Simulation summary

Compound, Space group, Theory, Shear modulus [GPa], Young's modulus [GPa], measured
Cr2MnFeAl2, P4mm, DFT-r2SCAN, 64, 158, -
PbTi₉O₂₀, No. 12, DFT-r2SCAN, 90, 229, -
Cu₃Sn, No. 63, DFT-r2SCAN, 46, 124, "shear modulus 46.7 GPa (by the pulse-echo method), Young's modulus 123.2 GPa (by the pulse-echo method)"
Sr3Pd2As3, Cmcm, DFT-r2SCAN, 33, 84, -
D023 hafnium trialuminide, -, DFT-r2SCAN, 91, 216, -
Yb2Sn2O7, Fd-3m, DFT-r2SCAN, 103, 261, -
Ba₈Cr₇AsF₄₀, No. 1, r2SCAN+U, 21, 56, -
AuGeSe, No. 60, r2SCAN+D4, 23, 60, -